| compound | space group | system | method | remark | result | experiment |
|---|---|---|---|---|---|---|
| orthorhombic Lu4Se3S3 | Pmc2_1 | - | HSE06 | - | energy of formation -2.08 eV/atom | - |
| tetragonal SrMoO4 | - | - | r2SCAN+D3(BJ)-ATM | - | energy of formation -2.79 eV/atom | formation enthalpy -1549 kJ/mol (298 K, Kubaschewski's thermochemical tables) |
| ZrSnS2Se2 | P-3m1 | - | rVV10 | without LO-TO splitting | top optical phonon 316 cm-1 | - |
| ZnAg6Al | P-6m2 | - | HSE06 | - | calculated band gap 0.00 eV | - |
| trigonal CdBe7S5Se3 | P3m1 | +1.5% biaxial (0001) strain at constant perpendicular cell length | v2-sregTM | - | calculated band gap 2.26 eV | - |
| wurtzite GaSb | - | - | PET-OMat-S (machine-learned potential) | - | energy relative to the zinc blende structure 3.29 meV/atom | - |
| orthorhombic La2Y2O4TeSe | Amm2 | - | PBEsol | - | volume 19.4 Å³/atom | - |
| wurtzite SiGe | - | shear strain of +2.4% between the [11-20] and [0001] directions | HSE06 | - | calculated band gap 0.92 eV | Si0.5Ge0.5 (alloy, amorphous): optical gap 1.45 eV (film, hydrogenated a-Si,Ge:H, about 50 at.% Ge, glow discharge, Tauc plot) |
| tetragonal CuO | P4_2/mmc | - | LDA | - | density of states within about 0.2 eV of the Fermi level 0.548 states/eV per atom; mean Fermi velocity 3.046 10⁵ m/s | - |
| cubic Rb2LiScF6 | Fm-3m | - | PBEsol | without LO-TO splitting | top optical phonon 493 cm-1 | - |
| trigonal ReSSe | P-3m1 | - | HSE06 | - | calculated band gap 0.00 eV | ReSSe (alloy, P-1): optical gap 1.39 eV (exciton peak in optical absorption) |
| rhombohedral ZrSn2S6 | R-3 | - | LDA | - | lowest optical phonon at the zone centre (negative if imaginary) -37.76 cm⁻¹ | - |
| tetragonal AuPd2Zn | P4/mmm | - | r2SCAN+SOC | - | volume 15.2 Å³/atom | - |
| trigonal Mo3Ge2Sn | P3m1 | - | r2SCAN | - | volume 21.1 Å³/atom | - |
| orthorhombic AgZrZn2 | Amm2 | - | r2SCAN | - | density of states within about 0.2 eV of the Fermi level 0.477 states/eV per atom; mean Fermi velocity 5.160 10⁵ m/s; Drude plasma energy (mean over directions) 4.599 eV; resistivity times mean free path, ρλ (mean over directions) 13.19 10⁻¹⁶ Ω m² | - |
| tetragonal MgInAlSe4 | I-4 | - | r2SCAN | - | calculated band gap 2.37 eV | - |